Computed values

PBE+U gives CaVPbO5 in C2/m a theoretical E_CBM − E_VBM over the mesh k-points only (may exceed the true E_g, taken as 0 if below 0.1 eV) of 0.40 eV.
LDA gives ringwoodite (magnesium orthosilicate) (uniaxially strained by -2.4% along [110]) an effective mass of electrons of 0.40 mₑ.
SevenNet-0 (machine-learned potential) gives omega-tungsten diboride an E_f of -0.43 eV per atom.
r²SCAN gives HfWO4 in Cmmm (-1% uniaxial strain along [001]) a DOS near E_F (about ±0.2 eV) of 0.687 states/eV per atom, an E_strain of 0.506 meV atom⁻¹ and a uniaxial normal stress (compression negative) of -1.825 GPa.
GGA-PBE gives NaSr2O6Br in Fm-3m an effective mass of electrons of 0.48 mₑ.
PET-OMat-S+D3(BJ) (machine-learned potential) predicts that ordered In0.75Ga0.25N in P-43m (-0.75% equibiaxial strain in (001)) has an average volume per atom of 14.5 Å3/atom.
LDA gives hexagonal diamond Sn in P63/mmc (remark: doubtful) a DOS near E_F (about ±0.2 eV) of 0.038 states/eV per atom.
SevenNet-0 (machine-learned potential) gives Ga3N2P in Imm2 an E_f of -0.18 eV per atom.
SevenNet-l3i5 (machine-learned potential) predicts that HfZrNb2O8 in P422 has a lowest optical phonon frequency at Γ (imaginary shown as negative) of 63.34 cm^-1.
PET-OMat-S (machine-learned potential) predicts that C15 lanthanum dialuminide has an E_f of -0.51 eV per atom. In the lab, it shows a formation enthalpy of -36 kcal/mol (298 K).
GGA-PBE gives B8N7P in Cm (uniaxially strained by -1.6% along [100]) a theoretical lowest direct band-gap energy E_dir of 0.895 eV.
PBE+D3(BJ) gives Ag5CuSn6 in P-3m1 a DOS near E_F (about ±0.4 eV) of 0.337 states/eV per atom.
r2SCAN+D3(BJ) predicts that W3MoS6Te2 in Pm (-0.75% biaxial strain in the (001) plane) has a harmonic mean of the directional hole effective masses of 0.920 mₑ, an E_strain of 1.861 meV atom⁻¹ and an average in-plane stress (tensile positive) of -1.903 GPa.
GGA-PBEsol gives ScHfSi in P6_3/mmc an E_f of -0.55 eV per atom.
GGA-PBE predicts that Pt3Cd3In2 in Pmm2 (in the Pt3Cd3Ge2 lattice) has a theoretical band gap of 0.00 eV.
GGA-PBEsol gives ordered Zr0.5Ti0.5N in R-3m (+1.5% equibiaxial strain in (0001)) an average volume per atom of 10.8 Å3/atom.
PW91 predicts that Cr3GaP in Pm-3m has a DOS near E_F (about ±0.2 eV) of 0.828 states/eV per atom, a spin polarization ratio near the Fermi energy of -27.31 % and a maximum spin magnetic moment on a single atom of 1.796 μ_B.
HSE predicts that SrAg4PbO4 in C2 has a theoretical band gap of 2.90 eV.
GGA-PBE predicts that Cd3MgS2Se2 in P3m1 has a mass per unit volume of 4.482 g/cm³, a nearest-neighbor distance averaged over all atoms of 2.578 angstrom, a unit-cell parameter a of 4.249 angstrom, a c-axis length of 13.83 angstrom and a Mg-site bond length averaged over the 4 nearest neighbours of 2.591 angstrom.
GGA-PBE predicts that VMoN2 in P-3m1 has an E_f of -0.77 eV per atom.
PBE+D3(BJ) gives bismuth triselenide in Pnma a longest Se–neighbour distance in the first coordination sphere of 3.113 angstrom.
revPBE gives a freestanding sheet of SnSeTe (remark: doubtful) a vacuum work function of 4.78 eV.
GGA-PBEsol predicts that Ca2Ti2MnO8 in C2/m (+2% equibiaxial strain in (001)) has a unit-cell parameter a of 11.25 angstrom, a cell parameter along the b axis of 6.147 angstrom, a c-axis length of 4.860 angstrom, a mass per unit volume of 3.807 g/cm³, a nearest-neighbor distance averaged over all atoms of 1.960 angstrom and a d_min(Ti–first shell) of 1.909 angstrom.
r²SCAN gives PdAu3Cu in P3m1 an E_f of 0.16 eV per atom.
r²SCAN gives beta-manganese pyrovanadate (+3% equibiaxial strain in (100)) (remark: doubtful) a unit-cell parameter a of 6.220 angstrom, a longest Mn–neighbour distance in the first coordination sphere of 2.194 angstrom and a relative change in the (100) interplanar spacing of -2.958 %. In experiments on Mn2V2O7 (C2/m), a = 6.71, b = 8.726, c = 4.97 Å (on the paper's own axes).
MACE-MPA-0 (machine-learned potential) predicts that Pt4PdNi3Si8 in Pm has a shear modulus (VRH average) of 70.45 GPa and a VRH Young's modulus of 184.8 GPa.
GGA-PBEsol predicts that Na6SiWO8 in P2 (+1% equibiaxial strain in (100)) (remark: doubtful) has an effective mass of electrons of 3.57 mₑ.
HSE06@PBE predicts that InPO4 in P3121 has a theoretical band gap of 5.00 eV. As measured, InPO4 (orthorhombic, Cmcm) has a band gap of 4.5 eV.
PBE+D3 predicts that Tl-1201 (Ba2CuTlO5) (+1% equibiaxial strain in (001)) has a theoretical band gap of 0.00 eV.
Tersoff (force field) predicts that 2H-silicon carbide (+0.8% equibiaxial strain in (10-10)) has an E_strain of 2.187 meV atom⁻¹ and an average in-plane stress (tensile positive) of 4.412 GPa.
r²SCAN predicts that a sheet of PtZrTiS6 has a harmonic mean of the directional hole effective masses of 0.460 mₑ.
LDA predicts that Sn6SiC5 in Cm has a DOS near E_F (about ±0.4 eV) of 0.258 states/eV per atom.